- SiGeO4 [P21], (100) surface, 4.4 Å film: HSEsol EA 3.6 eV
- ScAlN2 [P3m1], neutral scandium-site vacancy, 36-atom host supercell, chemical potentials taken from the elemental phases: PET-OMat-S (machine-learned potential) defect formation enthalpy ΔH_f 9.7 eV
- Cd2SeTe [P3m1], (11-20) facet, 9.1 Å thick film: DFT-r2SCAN ionisation energy 5.8 eV
- CuC2N2S2 [P-1], B substituting for C, 12.5% B: PBE+D3(BJ) (remark: doubtful: the average over energy may be far from the value at the Fermi level itself, and can even change the other way) DOS within ~0.4 eV of E_F 0.329 states/eV per atom
- Ga4AlSb5 [R3m], (11-20) facet, 4.3 Å thick film: PBE+D3 EA 3.6 eV
- rhombohedral WS2, 2D form, 1 layer thick: DFT-PBE ionisation energy 5.6 eV; vs expt.: WS2 (R3m): ionisation energy = 5.74 eV (film, 1 layer)
- SnSSe, sheet: HSE03 theoretical band gap 1.5 eV
- InGa2As3 [Imm2], (010) surface, 18.7 Å film: DFT-PBE surface formation energy 0.5 J m-2
- anatase TiO2 [I41/amd], (100) surface, 3.8 Å film: DFT-PBEsol ionisation energy 7.4 eV; vs expt.: TiO2 (anatase, I41/amd): ionisation energy = 7.3 eV (valence band maximum relative to vacuum)
- SiGe [Amm2], neutral silicon antisite on the germanium site (next to 1 Ge and 3 Si), -1.2% equibiaxial strain in (100) ∥ cubic {110}, supercell size: 32 atoms, μ at the Ge-rich limit: DFT-r2SCAN (remark: doubtful: it includes the strain energy of another functional's geometry) defect formation enthalpy ΔH_f 0.0 eV
- MgZn5S3Te3 [Pm], zinc-site lithium (site 2 of 5), 1 in every 10 substituted: DFT (LDA) (remark: doubtful: it includes the strain energy of another functional's geometry) substitution energy -0.6 eV
- TaWCo6 [P-6m2]: vdW-DF2 DOS within ~0.4 eV of E_F 0.897 states/eV per atom
- InGa3TeSe3 [P3m1], at a (0001) biaxial strain of -2.4%, indices referred to the ordered structure's axes: DFT (LDA) theoretical width of the largest electronic gap close to E_F 0.612 eV, theoretical energy of the lowest unoccupied state relative to the highest occupied state 0.612 eV
- Cd2Be2S3Te [P3m1], (11-20) facet, 7.8 Å thick film: DFT-PBE EA 3.7 eV
- In4NP2Sb [P-4m2], phosphorus-site arsenic, 1 in every 8 substituted: DFT-PBE unit cell dimension a 4.194 Å, lattice parameter c 11.69 Å, average of the 4 shortest interatomic distances from the doping site 2.640 Å, change in cell volume per atom 0.703 %
- Al3Ni2 [R-3m], (0001) facet, 9.9 Å thick film: PET-OMat-S (machine-learned potential) surface formation energy 1.1 J m-2
- PdAg2 [C2/m]: MACE-MPA-0 (machine-learned potential) heat of formation -0.1 eV per atom
- TiNbO4 [Cmmm]: DFT-r2SCAN mean atomic volume 11 Å^3/atom
- MgSiN2 [R3m], (11-20) surface, 9.3 Å film: DFT-PBE EA 3.2 eV
- Zr2CO [P4/mmm], neutral zirconium-site vacancy (next to 4 C and 2 O), 32-atom host supercell, chemical potentials taken from the elemental phases: DFT-r2SCAN defect formation enthalpy ΔH_f 4.0 eV
- thorite (ThSiO4): revTPSS mean atomic volume 14 Å^3/atom; vs expt.: volume = 13.39 Å³/atom (diffraction)
- CdInGaSe4 [I-4]: DFT-r2SCAN heat of formation -0.7 eV per atom
- FeNiB [Fmmm], (110) facet, 3.6 Å thick film: DFT-PBEsol mean distance to the closest neighbouring atom 1.968 Å, separation of the film's two opposite outermost atomic planes 2.557 Å, shortest interatomic distance d_min 1.831 Å
- Zr3TiN2 [Amm2], (010) facet, 3.8 Å thick film: DFT-PBE work function Φ 3.5 eV
- cubic double perovskite Ba2NaOsO6, barium-site zirconium, 1 in every 8 substituted: DFT-r2SCAN (remark: doubtful: it includes the strain energy of another functional's geometry) substitution energy -0.9 eV
- W, (110)-cut slab, thickness ≈ 13 Å, Ag substituted for the outermost W: DFT-PBEsol work function Φ 4.6 eV
- TaW2Mo [Cmm2]: DFT-PBEsol unit cell dimension a 3.171 Å, lattice constant b 4.514 Å, lattice parameter c 8.956 Å, theoretical density 16.70 g/cc, mean distance to the closest neighbouring atom 2.718 Å, shortest interatomic distance d_min 2.700 Å
- Sn2GeSi [R3m], neutral silicon antisite on the germanium site, 28-atom host supercell, chemical potentials taken from the elemental phases: DFT-PBE defect formation enthalpy ΔH_f 0.2 eV
- Ga5BP6 [P3m1], phosphorus-site sulfur (site 3 of 6), 1 in every 18 substituted: DFT-r2SCAN unit cell dimension a 3.748 Å, lattice parameter c 18.62 Å, average of the 4 shortest interatomic distances from the doping site 2.413 Å, change in cell volume per atom 0.330 %
- YSc3InN5 [R3m], nitrogen-site oxygen (site 5 of 5), 1 in every 20 substituted: MACE-MPA-0 (machine-learned potential) substitution energy -3.0 eV
- CaCu5 [P6/mmm], Ta substituting for Ca, 25% Ta: DFT-PBEsol DOS within ~0.4 eV of E_F 0.510 states/eV per atom
- Ni3In2Bi2 [C2/m]: vdW-DF-C09 DOS within ~0.2 eV of E_F 0.533 states/eV per atom